Computed values

At the MACE-MPA-0 (machine-learned potential) level, Pb₅Zr₃Ti₂O₁₅ (PZT 60/40) [R3m] (biaxial ε∥ = +2.4%, (0001) plane) shows an E_strained − E_unstrained of 12.86 meV per atom and a mean in-plane stress σ∥ (positive = tensile) of 5.769 GPa. According to PET-OMat-S (machine-learned potential), Mn2AgZn [P4/mmm] (remark: not the ground state) has a V/N of 15.1 Å^3/atom. At the PBE level, TbNi2Sn3 [Pbcm] shows a lattice parameter a of 13.18 Å, a lattice parameter b of 6.139 Å and a unit cell dimension c of 5.985 Å. At the PBE0@PBE level, SbSeI (antimony selenoiodide) [Pnma] (+1% [100] uniaxial strain) shows a calculated minimum direct band gap of 2.631 eV. According to MACE-MPA-0 (machine-learned potential), MnFeGa [P6₃/mmc] has an elastic constant C44 of 40.06 GPa. According to PET-MAD-S 1.6+D3(BJ) (machine-learned potential), Si₂N₂O (disilicon dinitride oxide) [Cmc2₁] has a V/N of 11.8 Å^3/atom. Measurements on it find a volume of 11.70 Å³/atom (diffraction). According to HSE06@PBE, W₂MoO₉ [Cmmm] (10 GPa) has a calculated minimum direct band gap of 2.658 eV. At the PET-OMat-S+D3(BJ) (machine-learned potential) level, In₂Ga₂P₃As [R3m] (biaxial ε∥ = +3%, (0001) plane) shows an E_strained − E_unstrained of 16.99 meV per atom and a mean in-plane stress σ∥ (positive = tensile) of 3.720 GPa. According to PET-OMat-S (machine-learned potential), RuNbO₄ [Cmmm] (5 GPa) has a V/N of 11.3 Å^3/atom. According to PBEsol, Cd5ZnS6 [P3m1] (-1% biaxial strain in the (0001) plane) (remark: doubtful) has a mean high-frequency relative permittivity of 6.265 and a long-wavelength index of refraction (isotropic average) of 2.503. According to HSE06, ordered Hf₀.₅Zr₀.₅O₂ [P4̄m2] (20 GPa) has a calculated minimum direct band gap of 6.138 eV. According to r2SCAN+D3(BJ), a two-dimensional (2D) nanosheet of AlI₃ (aluminum iodide) (biaxially strained in plane by +3%) has an electron affinity (EA) of 3.71 eV. At the PBEsol level, YTaO₄ (yttrium tantalate) [P2₁] (biaxial ε∥ = +1.6%, (001) plane) shows a lattice parameter a of 5.217 Å, a lattice parameter b of 5.263 Å, a unit cell dimension c of 5.271 Å, a density ρ of 7.744 g/cm^3, a mean NN distance of 2.041 Å and a shortest center-to-vertex distance in the Y coordination polyhedron of 2.176 Å. In the lab, unstrained YTaO4 (phase not stated) shows a density of 7.5 g/cm³ (Nb-activated phosphor). At the PBE level, a two-dimensional (2D) nanosheet of MoSeTe (uniaxial Δa/a0 = +1.5%, with a the shortest lattice vector) shows an E_strained − E_unstrained of 1.896 meV per atom and a 2D uniaxial stress σ (positive in tension) of 1.269 N/m. According to vdW-DF-cx, CrNaO2 [R-3m] (at 10 GPa) (remark: doubtful) has a N(E) within ~0.2 eV of EF of 0.142 states/eV per atom and a spin polarisation of the electronic states near the Fermi level of 86.19 %. According to PBEsol, Sr₂HfTiO₆ [P4mm] (biaxial ε∥ = +4.5%, (001) plane) has a V/N of 13.8 Å^3/atom. According to PBEsol, Li7NbO6 [R3] (+1% biaxial strain in the (10-10) plane) has a unit cell dimension c of 14.67 Å, a density ρ of 3.041 g/cm^3, a mean NN distance of 1.924 Å, a shortest center-to-vertex distance in the O coordination polyhedron of 1.865 Å, a first-shell O bond distance (max.) of 2.093 Å and an εzz (z normal to the (101̄0) plane) of -0.770 %. According to MACE-MPA-0 (machine-learned potential), BaCaZr₂O₆ [Pm] (remark: doubtful) has a V/N of 15.2 Å^3/atom. According to PBE, Fe₂CoPd [P4/mmm] has a V/N of 12.7 Å^3/atom. According to PBE, Ti₂ZrTaSi₄ [Pm] has a density ρ of 6.358 g/cm^3, a mean NN distance of 2.519 Å, a lattice parameter a of 5.100 Å, a lattice parameter b of 3.713 Å, a unit cell dimension c of 6.624 Å and an angle β between the conventional lattice vectors a and c of 90.72 deg. At the PBE level, NiCuAl₂ [P4/mmm] (biaxial ε∥ = -1.5%, (110) plane) shows a frequency of the lowest Γ-point optical mode (negative values denote imaginary frequencies) of 142.8 1/cm. According to PBE, alpha-sodium aluminate (biaxial ε∥ = -1.2%, (0001) plane) (remark: doubtful) has a hole conductivity effective mass (directional harmonic mean) of 1.043 m_0. According to LDA, BaSrSnZrO₆ [Pmmm] has a calculated minimum direct band gap of 3.721 eV. At the rev-vdW-DF2 level, FeCl₂ (ferrous chloride) [C2/m] (biaxial ε∥ = +3%, (001) plane) (remark: not the ground state) shows a maximum spin magnetic moment on a single atom of 3.464 μ_B, an E_strained − E_unstrained of 8.964 meV per atom and a mean in-plane stress σ∥ (positive = tensile) of 2.358 GPa. When unstrained FeCl2 (hexagonal, R-3m) is measured, the ordered moment is 4.4 μB (for Fe, neutron diffraction). According to PBEsol, ordered ZnSe₀.₂Te₀.₈ [Imm2] has an average electron effective mass of 0.08 m_0. According to WC, Zr₂FeAu₃ [R3̄m] (remark: doubtful) has a N(E) within ~0.2 eV of EF of 0.983 states/eV per atom. At the WC level, LaYAl₂O₆ [P4/mmm] (remark: doubtful: it includes the strain energy of another functional's geometry) shows an E_f of -3.33 eV per atom. According to LDA, RuCoAl [Cmcm] has a total magnetic moment per atom of 0.57 μB per atom. According to GFN1-xTB (tight binding), 4H-silicon carbide [P6₃mc] (biaxial ε∥ = -0.5%, (101̄0) plane) has an E_strained − E_unstrained of 0.812 meV per atom and a mean in-plane stress σ∥ (positive = tensile) of -2.305 GPa. At the rev-vdW-DF2 level, α-germanium selenide (uniaxial strain ∥ [001]: -4.5%, transverse dimensions constant) shows a calculated minimum direct band gap of 0.651 eV. When unstrained GeSe (Pnma) is measured, the smallest direct gap is 1.15 eV (single crystal, room-temperature absorption). According to SevenNet-l3i5 (machine-learned potential), NiAgAl3 [P3m1] has a polycrystalline shear modulus in the Voigt-Reuss-Hill approximation of 38.14 GPa, a Hill Young's modulus EH of 102.9 GPa, an elastic constant C11 of 176.8 GPa, an elastic constant C12 of 95.37 GPa, an elastic constant C13 of 82.21 GPa and an elastic constant C33 of 157.1 GPa. According to PET-MAD-S 1.6 (machine-learned potential), AlY₆Li [P6̄m2] (remark: without LO-TO splitting) has a highest phonon wavenumber at q = 0 (without LO–TO splitting) of 303 1/cm.